When CsLiMgPo2 in I-4m2 is calculated with r2SCAN+SOC, the bandgap (r2SCAN, SOC included) is 1.54 eV.
When orthorhombic K$_2$CdHBr$_5$ in #36 is calculated with r2SCAN+SOC, the bandgap (r2SCAN, SOC included) is 3.26 eV.
We ran r2SCAN+SOC on orthorhombic Ca$_2$ZnO$_3$ in #36 and found that its bandgap (r2SCAN, SOC included) is 2.97 eV.
When NaLaCdBr6 in P-31c is calculated with r2SCAN+SOC, the bandgap (r2SCAN, SOC included) is 3.89 eV.
When hexagonal KBiZn$_4$O$_7$ in #186 is calculated with r2SCAN+SOC, the bandgap (r2SCAN, SOC included) is 0.47 eV.
We ran r2SCAN+SOC on tetragonal SrCaCl$_2$F$_2$ in #129 and found that its bandgap (r2SCAN, SOC included) is 6.05 eV.
We ran r2SCAN+SOC on rhombohedral Li$_4$BeN$_2$ in #166 and found that its bandgap (r2SCAN, SOC included) is 2.49 eV.
As measured, AgGa0.5In0.5Se2 (alloy, I-42d) has a band gap of 1.4 eV (optical transmission edge). When tetragonal Ag$_2$InGaSe$_4$ in #82 is calculated with r2SCAN+SOC, the bandgap (r2SCAN, SOC included) is 0.60 eV.
When monoclinic KLaP$_2$Se$_6$ in #14 is calculated with r2SCAN+SOC, the bandgap (r2SCAN, SOC included) is 2.38 eV.
When tetragonal BaSiAs$_2$ in #122 is calculated with r2SCAN+SOC, the bandgap (r2SCAN, SOC included) is 0.79 eV.
In the lab, Li2CdSiS4 (Pmn21) shows a band gap of 3.76 eV. When wurtz-stannite Li$_2$CdSiS$_4$ is calculated with r2SCAN+SOC, the bandgap (r2SCAN, SOC included) is 3.23 eV.
When rhombohedral NaAg$_2$AcCl$_6$ in #146 is calculated with r2SCAN+SOC, the bandgap (r2SCAN, SOC included) is 3.00 eV.
We ran r2SCAN+SOC on Sr2InO3Br in P4/nmm and found that its bandgap (r2SCAN, SOC included) is 2.85 eV.
We ran r2SCAN+SOC on orthorhombic bismuth tungstate (Bi$_2$WO$_6$) in #41 and found that its bandgap (r2SCAN, SOC included) is 2.47 eV.
When tetragonal Li$_2$HgSiO$_4$ in #121 is calculated with r2SCAN+SOC, the bandgap (r2SCAN, SOC included) is 1.65 eV.
Measurements on ZnIn2Se4 (I-4) find a band gap of 1.82 eV (defect chalcopyrite, photoelectric). We ran r2SCAN+SOC on tetragonal zinc indium selenide (ZnIn$_2$Se$_4$) in #82 and found that its bandgap (r2SCAN, SOC included) is 1.39 eV.